DFT results

Calculations on orthorhombic IrY3O7 [Cmcm, no. 63] with r2SCAN meta-GGA yield an atomic volume of 12.9 A^3/atom.

Experiment gives PbGeO3 (R-3) a volume of 17.08 Å³/atom (293 K, diffraction). Calculations on PbGeO3 [R-3] with r2SCAN meta-GGA yield an atomic volume of 17.1 A^3/atom.

In the lab, BiVO4 (Pbcn) shows a volume of 13.46 Å³/atom (diffraction). Calculations on BiVO4 [Pnna] with r2SCAN+rVV10 yield an atomic volume of 12.7 A^3/atom.

With r2SCAN meta-GGA, we obtain for tetragonal Nb2HfP [I-4, no. 82] an atomic volume of 17.2 A^3/atom.

In experiments on Ni2CaSi (P63/mmc), the volume is 17.16 Å³/atom (diffraction). With r2SCAN meta-GGA, we obtain for hexagonal Ni2CaSi [P6_3/mmc, no. 194] an atomic volume of 16.7 A^3/atom.

Calculations on CuMg2GaS4 [Pmn21] with r2SCAN meta-GGA yield an atomic volume of 20.6 A^3/atom.

With r2SCAN meta-GGA, we obtain for orthorhombic Zn4Cu4Ca3 [Immm, no. 71] an atomic volume of 18.4 A^3/atom.

As measured, Mg2BO3F (Pnma) has a volume of 9.69 Å³/atom (diffraction). With DFT (PBEsol), we obtain for orthorhombic Mg2BO3F [Pnma, no. 62] an atomic volume of 9.8 A^3/atom.

In experiments on RhSn (P213), the volume is 16.90 Å³/atom (diffraction). With r2SCAN meta-GGA, we obtain for RhSn [P213] an atomic volume of 17.1 A^3/atom.

With HSE06 hybrid DFT, we obtain for orthorhombic GaSbO4 [Cmmm, no. 65] an atomic volume of 10.8 A^3/atom.

With r2SCAN meta-GGA, we obtain for orthorhombic MoZr3N6 [Cmc2_1, no. 36] an atomic volume of 12.4 A^3/atom.

Measurements on Tb2SrO4 (Pnma) find a volume of 14.91 Å³/atom (diffraction). Calculations on orthorhombic Tb2SrO4 [Pnma, no. 62] with r2SCAN meta-GGA yield an atomic volume of 14.8 A^3/atom.

Calculations on rhombohedral In4Pt3 [R-3m, no. 166] with r2SCAN meta-GGA yield an atomic volume of 19.5 A^3/atom.

With r2SCAN meta-GGA, we obtain for hexagonal AuSb [P6_3/mmc, no. 194] an atomic volume of 23.7 A^3/atom.

Calculations on cubic Al12Mn [Im-3, no. 204] with r2SCAN meta-GGA yield an atomic volume of 15.9 A^3/atom.

Calculations on orthorhombic Cd2MgSe3 [Imm2, no. 44] with HSE06 hybrid DFT yield an atomic volume of 28.0 A^3/atom.

Calculations on orthorhombic AuCuS [Cmme, no. 67] with HSEsol yield an atomic volume of 21.8 A^3/atom.

Calculations on DyNbO4 [I41/a] with r2SCAN+rVV10 yield an atomic volume of 12.2 A^3/atom.

Experiment gives Al4SiC4 (P63mc) a volume of 11.20 Å³/atom (298 K, diffraction). With r2SCAN+rVV10, we obtain for hexagonal Al4SiC4 [P6_3mc, no. 186] an atomic volume of 11.2 A^3/atom.

In experiments on WO3 (P4/nmm), the volume is 13.83 Å³/atom (diffraction). With r2SCANh, we obtain for tetragonal WO3 [P4/nmm, no. 129] an atomic volume of 13.8 A^3/atom.

When MgSiO3 (Pbca) is measured, the volume is 10.40 Å³/atom (diffraction). With r2SCAN meta-GGA, we obtain for high-pressure clinoenstatite (MgSiO3) [C2/c, no. 15] an atomic volume of 10.1 A^3/atom.

In experiments on AuTi (Pm-3m), the volume is 17.23 Å³/atom (diffraction). With r2SCAN meta-GGA, we obtain for B11 AuTi an atomic volume of 16.8 A^3/atom.

Experimentally, Au3Y3Sb4 (I-43d) has a volume of 23.66 Å³/atom (diffraction). Calculations on cubic Au3Y3Sb4 [I-43d, no. 220] with r2SCAN+rVV10 yield an atomic volume of 24.0 A^3/atom.

Calculations on triclinic LiNa3TeO5 [P-1, no. 2] with r2SCAN meta-GGA yield an atomic volume of 11.7 A^3/atom.